[DFT (r2SCAN)] BaTi2O5 [Pnma], neutral Ba vacancy (V_{Ba}), Ba-rich chemical potentials: change of net moment = 0.0 μB
[hybrid DFT (HSE06)] SrNb2O6(010) slab [C2/m], terminated by SrNb2O6 over SrNb2O6, from the bulk band edges: electron affinity = 2.56 eV
[r2SCAN with HSE06 band edges] alpha-Al2O3 [R-3c], interstitial O (remark: further charges may be stable): transition level above valence band (+1/0) = 1.24 eV, transition level below conduction band (+1/0) = 6.85 eV, transition level above valence band (0/-2) = 4.32 eV, transition level below conduction band (0/-2) = 3.77 eV
[DFT (r2SCAN)] MnFeAl2 [Pmmm], (110) surface, ending in MnFeAl2 over MnFeAl2: outer atoms move out from slab middle (Mn) = 0.05 Å, outer atoms move out from slab middle (Fe) = -0.10 Å, outer atoms move out from slab middle (Al) = 0.11 Å
[hybrid DFT (HSE06)] Fe3Al2Si3(001) slab [P-1], terminated by Si over Fe, from the bulk band edges: ionization energy = 4.38 eV
[hybrid DFT (HSE06)] Ba2GeO4 [P2_1/c], N-on-O substitution (N_{O}), 4e site (0.23, 0.18, 0.93): transition level above valence band (+3/+2) = 1.08 eV, transition level below conduction band (+3/+2) = 4.75 eV, transition level above valence band (0/-1) = 2.50 eV, transition level below conduction band (0/-1) = 3.33 eV
[r2SCAN+rVV10 with HSE06 band edges] As2SeS2 [P21/c], S vacancy, site 4e at 0.37 0.63 0.38 (remark: further charges may be stable): zero phonon line (electron capture at charge +2) = 1.32 eV, relaxation energy (electron capture at charge +2) = 0.27 eV, mean phonon energy (electron capture at charge +2) = 24 meV, lower bound on the Huang Rhys factor (electron capture at charge +2) = 11.2, classical barrier to nonradiative capture (electron capture at charge +2) = 1.01 eV, emission peak if radiative (electron capture at charge +2) = 1.05 eV
[r2SCAN+rVV10 with HSE06 band edges] ZnIn2Te3Se [P1], N-on-Te substitution (N_{Te}), position 1a, x/a = 0.39, y/b = 0.36, z/c = 0.73 (remark: further charges may be stable): zero phonon line (electron capture at charge 0) = 1.26 eV, relaxation energy (electron capture at charge 0) = 0.26 eV, mean phonon energy (electron capture at charge 0) = 23 meV, lower bound on the Huang Rhys factor (electron capture at charge 0) = 11.2, classical barrier to nonradiative capture (electron capture at charge 0) = 0.99 eV, emission peak if radiative (electron capture at charge 0) = 1.01 eV
[DFT (r2SCAN)] chalcopyrite CuAlS2 [I-42d]: volume = 18.4 Å³/atom; vs experiment: volume = 18.38 Å³/atom (diffraction)
[r2SCAN with HSE06 band edges] TlCd(NO2)3 [R3], interstitial Tl: unpaired electrons (charge +1) = 0.00, unpaired electrons (charge 0) = 1
[DFT (r2SCAN)] Ti2PtAuAl2(0001) slab [P-6m2], terminated by Ti over PtAl and, on the other side, terminated by AuAl over Ti: mean surface energy = 1.50 J/m², mean tensile surface stress averaged over directions = 1.2 N/m
[r2SCAN with HSE06 band edges] SrLaGaO4 [I4mm], Ga-on-La antisite (Ga_{La}), in the growth limit that most favours this defect: formation energy with Fermi level at valence band top (charge +1) = 1.35 eV, formation energy with Fermi level at valence band top (charge 0) = 2.22 eV, formation energy with Fermi level at valence band top (charge -2) = 9.55 eV
[r2SCAN with HSE06 band edges] Mg2SnSiP4 [I-4], Pr-on-Mg substitution (Pr_{Mg}), 2c lattice site at (0, 0.5, 0.25) in reduced coordinates: zero phonon line (hole capture at charge 0) = 2.10 eV, relaxation energy (hole capture at charge 0) = 0.10 eV, emission peak if radiative (hole capture at charge 0) = 2.00 eV, emission width at 300 K (hole capture at charge 0) = 0.17 eV
[r2SCAN+rVV10] CuInTeS [I212121], (011) surface, ending in half a plane of S over Cu, from the bulk band edges: electron affinity = 4.90 eV
[DFT (r2SCAN)] HoCu4Cd(110) slab [F-43m], terminated by HoCu2Cd over 2 Cu: work function = 3.54 eV
[r2SCAN+U] RbVO(PO4) [P212121], (100) surface, ending in O over 2 O: surface energy = 0.47 J/m2
[hybrid DFT (HSE06)] CaInI2Br [P2_1/m]: theoretical layer band gap = 3.96 eV
[DFT (r2SCAN)] BeP2 [C2/c], (11-1) surface, ending in Be3P3 over BeP5: surface energy = 0.90 J/m2
[r2SCAN with HSE06 band edges] La4Al2O9 [P2_1/c], Zr-on-La substitution (Zr_{La}), Wyck. 4e, frac. coords 0.47 0.58 0.19, defect's lowest-energy growth limit: formation energy with Fermi level in mid gap = -0.21 eV
[DFT (r2SCAN)] ScSe0.233As0.767 [Fm-3m], random alloy: mean nearest neighbour distances (Sc–Se) = 2.78 Å, mean nearest neighbour distances (Sc–As) = 2.72 Å
[DFT (r2SCAN)] L21 Fe2TiSn(100) slab, terminated by half a plane of Fe over TiSn: work function = 3.92 eV
[DFT (r2SCAN)] ZrRhGa [P-62m], (10-10) surface, ending in half a plane of Ga over Rh: work function = 4.26 eV
[hybrid DFT (HSE06)] KAuS5 [Ibam], interstitial H: transition level above valence band (+1/0) = 1.01 eV, transition level below conduction band (+1/0) = 1.61 eV, transition level above valence band (0/-1) = 1.34 eV, transition level below conduction band (0/-1) = 1.27 eV
[r2SCAN+rVV10] Ca2SeBr2 [P-3m1]: volume = 29.5 Å³/atom
[DFT (r2SCAN)] La2YMg6(0001) slab [P6/mmm], terminated by 6 Mg over La2Y: work function = 3.76 eV
[DFT (r2SCAN)] diamond-cubic C, Cr diffusing interstitially, net charge 0 (remark: At the highest saddle the closed shell isn't the lowest electronic state): migration barrier (in all three dimensions) = 3.28 eV
[r2SCAN with HSE06 band edges] Nb2O2(SO4)3 [Pna2_1], Li interstitial (Li_{i}): transition level above valence band (+1/0) = 3.87 eV, transition level below conduction band (+1/0) = 0.88 eV
[hybrid DFT (HSE06)] TlLaGeSe4 [Pbca], Zr-on-La substitution (Zr_{La}): transition level above valence band (+1/0) = 1.52 eV, transition level below conduction band (+1/0) = 0.47 eV, transition level above valence band (0/-1) = 1.66 eV, transition level below conduction band (0/-1) = 0.33 eV
[r2SCAN+rVV10 with HSE06 band edges] Sr4Se3S [P4/mmm], F-on-S substitution (F_{S}), in the growth limit that most favours this defect (remark: further charges may be stable): formation energy with Fermi level in mid gap = -0.20 eV
[DFT (r2SCAN)] MgxZn1−xSiP2 (x = 0.875) [I-42d], statistically disordered mixed crystal: mean nearest neighbour distances (Mg–P) = 2.53 Å, mean nearest neighbour distances (Zn–P) = 2.42 Å
[DFT (r2SCAN)] cubic NiP2(110) slab [Pa-3], terminated by P over Ni2P2: outer atoms move out from slab middle (P) = -0.03 Å
[r2SCAN+rVV10 with HSE06 band edges] Na3SiSe4 [P2_1/c], P-on-Se substitution (P_{Se}), Wyck. 4e, frac. coords 0.48 0.15 0.22, defect's lowest-energy growth limit: formation energy with Fermi level in mid gap = 1.95 eV